DFT results

- ordered CuS₀.₅Se₀.₅ [P3m1]: DFT (LDA) lattice parameter a 3.785 Å, c 16.64 Å, theoretical density 5.745 g/cc, mean nearest-neighbour distance 2.245 Å, smallest first-neighbour distance of copper 2.195 Å, longest Cu–neighbour distance in the first coordination sphere 2.339 Å
- Cu2SBr2 [Pmmm]: rev-vdW-DF2 lattice parameter a 3.668 Å, b-axis length 3.723 Å, c 9.173 Å, theoretical density 4.228 g/cc, mean nearest-neighbour distance 2.306 Å
- K₄ZnAsP [R3m], uniaxial [11-20] strain of +3%: DFT (r2SCAN) lattice parameter a 5.692 Å, c 26.39 Å, theoretical density 2.164 g/cc, mean nearest-neighbour distance 2.854 Å, smallest first-neighbour distance of zinc 2.192 Å, longest Zn–neighbour distance in the first coordination sphere 2.289 Å
- Ni₂CuSn [F-43m], at 6 gigapascals: DFT (PBE) lattice parameter a 5.930 Å, theoretical density 9.546 g/cc, mean nearest-neighbour distance 2.568 Å, smallest first-neighbour distance of nickel 2.568 Å, longest Ni–neighbour distance in the first coordination sphere 2.568 Å, volume change -3.694 %
- CaCu5-type LaNi₅, (0001) biaxial strain, ε = -0.5%: DFT (PBEsol) lattice parameter a 4.890 Å, c 3.933 Å, theoretical density 8.817 g/cc, mean nearest-neighbour distance 2.488 Å, smallest first-neighbour distance of lanthanum 2.823 Å, longest La–neighbour distance in the first coordination sphere 3.137 Å; vs experiment: unstrained LaNi5 (P6/mmm): a = 5.013, c = 3.987 Å (diffraction), density = 8.3 g/cm³
- KBe₂BO₃F₂ [R32]: DFT (PBEsol) lattice parameter a 4.432 Å, c 18.80 Å, theoretical density 2.397 g/cc, mean nearest-neighbour distance 1.598 Å, smallest first-neighbour distance of boron 1.374 Å, longest B–neighbour distance in the first coordination sphere 1.374 Å; vs experiment: a = 4.427, c = 18.744 Å, density = 2.4 g/cm³ (single crystal)
- RuVO₄ [Cmmm], (001) biaxial strain, ε = +1%: DFT (PBEsol) lattice parameter a 6.585 Å, b-axis length 6.687 Å, c 2.723 Å, theoretical density 5.982 g/cc, mean nearest-neighbour distance 1.911 Å, smallest first-neighbour distance of vanadium 1.896 Å
- ZrTa3Nb4N8 [P3m1], at 12 GPa: DFT (r2SCAN) lattice parameter a 2.951 Å, c 22.14 Å, theoretical density 11.11 g/cc, mean nearest-neighbour distance 2.183 Å, smallest first-neighbour distance of niobium 2.154 Å, longest Nb–neighbour distance in the first coordination sphere 2.206 Å